Simulation summary

Q: What does LDA give for Tl2Se (space group P-3m1) (on the lattice of In2Se) (remark: doubtful)?
A: The average v$_F$ is 7.458 10⁵ m/s.

Task: estimate the r²SCAN result for CuAg$_3$Zn$_2$Si$_2$S$_8$ (space group P1).
Answer: hole effective mass (harmonic mean over directions) 0.905 m₀

Task: estimate the r²SCAN result for Sc$_2$TaN$_3$O (space group Immm).
Answer: ΔH$_f$ -1.72 eV atom⁻¹

Experimentally, Au3Cu (Pm-3m) has a volume of 15.58 Å³/atom (diffraction).
Q: What does r²SCAN give for Au$_3$Cu (space group Pmmn)?
A: The cell volume per atom is 16.2 A^3/atom.

Q: What does GGA-PBEsol give for Ba$_2$Sr$_2$SiGe (space group P-4m2)?
A: The ΔH$_f$ is -0.40 eV atom⁻¹.

Q: What does GGA-PBEsol give for Nb$_5$CoZn$_4$ (space group P4/mmm)?
A: The mean density of states in a window of roughly ±0.2 eV centred on E$_F$ is 0.670 states/eV per atom, the electron spin polarization in an energy window around E$_F$ is 3.47 %, the isotropic shear modulus μ (Hill approximation) is 68.25 GPa, the polycrystalline Young's modulus (Hill) is 180.1 GPa, the elastic stiffness coefficient c$_{11}$ is 256.4 GPa and the elastic stiffness coefficient c$_{12}$ is 102.8 GPa.

Task: estimate the r2SCAN+D3(BJ) result for Zr$_3$S$_2$Se$_2$Te$_2$ (space group P-3m1) ((0001)-plane biaxial strain: +2%).
Answer: lattice constant a 3.884 Å, unit-cell edge length c 18.66 Å, density 5.115 g/cc, average nearest-neighbor distance 2.695 Å, minimum first-shell distance around S 2.569 Å and maximum first-shell S–neighbour separation r$_{max}$ 2.569 Å

Task: estimate the r²SCAN result for Al$_5$PSb$_4$ (space group R3m) ((0001)-plane biaxial strain: +1%).
Answer: hole effective mass (harmonic mean over directions) 0.224 m₀, E$_{strained}$ − E$_{unstrained}$ 2.214 meV/atom and average in-plane stress (tensile positive) 1.266 GPa

Q: What does SG4 give for Hf3VC3N (space group Cm) (on the lattice of Ti3VC3N)?
A: The mean density of states in a window of roughly ±0.2 eV centred on E$_F$ is 0.213 states/eV per atom.

Task: estimate the HSE06 result for Ag$_2$CdSnTe$_4$ (space group I-42m) (uniaxially strained by -2% along [001]).
Answer: computed direct band gap 0.576 eV and median optical excitation energy 3.762 eV

Task: estimate the PET-OMat-S (machine-learned potential) result for In$_7$AlSb$_8$ (space group Amm2) (-3% uniaxial deformation along [010], cell otherwise fixed).
Answer: E$_{strained}$ − E$_{unstrained}$ 6.872 meV/atom and uniaxial stress (tension positive) -2.072 GPa

Q: What does LDA give for Zr2SnS6 (space group P-3m1) (-1.2% biaxial strain in the (0001) plane)?
A: The computed band-gap energy is 0.77 eV.